Simulation summary

[DFT-r2SCAN] thortveitite-type In2Si2O7, point defect W_{Si}, 25% W doping (remark: doubtful): maximum local spin moment = 0.867 Bohr magnetons
[PET-OMat-S (machine-learned potential)] lithium thallium manganese bromide (Li2TlMnBr6) in P-1, #2: lowest q = 0 optical phonon frequency ν_opt (minus sign if imaginary) = 25.56 cm-1
[AM05] Cs3Au2I in P4/mmm: calculated largest energy gap near the Fermi level = 1.693 eV, calculated E_LUMO − E_HOMO = 1.693 eV
[DFT-HSE06] AgBC4N4 in P-43m: energy at which optical absorption first reaches 10 per micrometre = 6.120 eV, optical reflectance for 589 nm light = 4.649 %, refractive index at 589 nm = 1.550, imaginary part of the refractive index at 589 nm = 0.000, refractive index at 193 nm = 1.887, imaginary part of the refractive index at 193 nm = 0.464
[DFT-r2SCAN] Ta3CuAu2Zn6 intermetallic in Cmmm, #65: average distance between Au and its 12 nearest neighbours = 2.757 angstrom
[PET-OMat-S (machine-learned potential)] V5MoMn4 intermetallic in P4/mmm, #123: C44 = 73.56 GPa, Hill-averaged Poisson ratio = 0.307, polycrystalline longitudinal sound velocity = 6.727 km/s, transverse acoustic velocity v_T in polycrystalline form = 3.550 km/s, Debye temperature from elastic wave velocities = 510.2 K
[DFT-PBEsol] HfTe3Se in Ama2: cell volume per atom = 28.5 A^3/atom
[DFT-HSE06] ordered In0.75Ga0.25P0.25As0.75(010) surface in Cm, #8, slab thickness = 10.5 Å: conduction band minimum below the vacuum level = 3.87 eV
[HISS] TaCo3 intermetallic in P63/mmc, #194, point defect Ni_{Co}, 1 of 18 replaced (remark: doubtful: the cells may be in different spin or electronic states, so their differences needn't come from the stated change): D(E) averaged from about 0.4 eV below to about 0.4 eV above E_F = 0.351 states/eV per atom
[DFT-r2SCAN] cesium manganese bromide (CsMnBr3) in P63/mmc, #194, neutral point defect Va_{Br}, 30 atoms/cell (remark: not the ground state): average outward relaxation of the first-neighbor shell around the defect = 0.310 angstrom, maximum displacement of a host atom from its unrelaxed position = 0.313 angstrom
[DFT-r2SCAN] PtNi2CuAl4 intermetallic in Pmmm, #47, neutral point defect Cu_{Ni} (site 2 of 2), 32 atoms/cell: D(E) averaged from about 0.4 eV below to about 0.4 eV above E_F = 0.289 states/eV per atom
[DFT-r2SCAN] Bi3Se3O in P63/m, #176, neutral point defect Va_{Se}, pure-element reservoirs, 28-atom supercell (remark: doubtful): energy of formation = 1.35 eV
[EAM (force field)] TiTa in P4/nmm, (100) surface, 11.4 Å film: surface formation energy = 1.91 J/m^2
[MS-B86bl] barium gold germanide (BaAu3Ge) in C2/m, #12: D(E) averaged from about 0.4 eV below to about 0.4 eV above E_F = 0.373 states/eV per atom
[DSH] ordered In0.2Ga0.2Al0.6N in Cm, #8, neutral point defect Va_{Al} (site 3 of 3), 30 atoms/cell: calculated E_LUMO − E_HOMO = 1.343 eV, net μ_spin per cell = 3 Bohr magnetons, maximum local spin moment = 0.617 Bohr magnetons
[rVV10] SrPb2O2Cl2 in C2/m, #12, neutral point defect Pb_{Sr}, pure-element reservoirs, 28-atom supercell: energy of formation = 3.98 eV
[DFT-HSE06] calcium gold bismuth selenide (CaAuBiSe3) in P21/m, #11, (001) slab, slab thickness = 9.5 Å: conduction band minimum below the vacuum level = 4.39 eV
[DFT-PBEsol] BaSr2Pd2 in Cmc21, (110) surface, 13.2 Å film: surface formation energy = 0.67 J/m^2
[HSE12s] ruthenium zinc oxide (Ru2ZnO6) in P42/mnm, #136, (101) slab, slab thickness = 8.1 Å (remark: doubtful): calculated minimum direct band gap = 0.895 eV
[AM05] L12 Fe3Ge, point defect Ag_{Ge}, 25% Ag doping: D(E) averaged from about 0.4 eV below to about 0.4 eV above E_F = 0.684 states/eV per atom, spin polarization near the Fermi level = -40.88 %, net μ_spin per cell = 27.42 Bohr magnetons, maximum local spin moment = 2.315 Bohr magnetons
[DFT-HSE06] ordered Mg0.4Cd0.6Te in R3m, #160: calculated band gap = 1.93 eV; vs experiment: Mg0.4Cd0.6Te (alloy, F-43m): band gap = 2.35 eV (film, 5 K)
[DFT-HSE06] Ba3ZnN2O(110) surface in P4/mmm, #123, slab thickness = 8.6 Å: conduction band minimum below the vacuum level = 1.38 eV
[HISS] InGa5Te4S2 in Cm, #8: calculated band gap = 1.81 eV
[DFT-PBEsol] Mg2PbSnTe4 in P2/m: G_H = 24.52 GPa, E_VRH = 62.83 GPa, Hill-averaged Poisson ratio = 0.281, polycrystalline longitudinal sound velocity = 3.577 km/s, transverse acoustic velocity v_T in polycrystalline form = 1.974 km/s, Debye temperature from elastic wave velocities = 212.7 K
[optB88-vdW] NbTi2SiC4(11-20) surface in P3m1, #156, slab thickness = 4.9 Å (remark: doubtful: it includes the strain energy of another functional's geometry): surface formation energy = 2.09 J/m^2
[MACE-MPA-0 (machine-learned potential)] Ca3Zn2Ga intermetallic in P-3m1, #164 (remark: without LO-TO splitting): maximum zone-center phonon frequency (no LO-TO splitting) = 169 cm-1
[SG4] TaRh4Al5 in P4/mmm, (110) surface, 8.3 Å film: workfunction = 4.61 eV
[r2SCAN+SOC] Ti3Ir2Ga3 in P-62m, neutral Ti-on-Ga antisite, 24-atom cell, from the pure elements (remark: doubtful: it includes the strain energy of another functional's geometry): energy of formation = 0.95 eV
[HSEsol] Nb4InC2P(11-20) surface in P-6m2, #187, slab thickness = 8.0 Å: calculated band gap = 0.00 eV
[rev-vdW-DF2] indium rhodium bromide (InRhBr6) in C2, #5, 2D sheet, 1 layer thick: m_h* (harmonic average over directions) = 5.159 mₑ
[DFT (LDA)] Ir3Zn7 in C2/m, (100) surface, 13.3 Å film: workfunction = 4.33 eV
[DFT-r2SCAN] cesium potassium gold arsenide (Cs3K2AuAs2), (11-20)-oriented film, thickness t ≈ 9 Å (ordered-cell indices), In substitution at the outermost Au sites: conduction band minimum below the vacuum level = 2.39 eV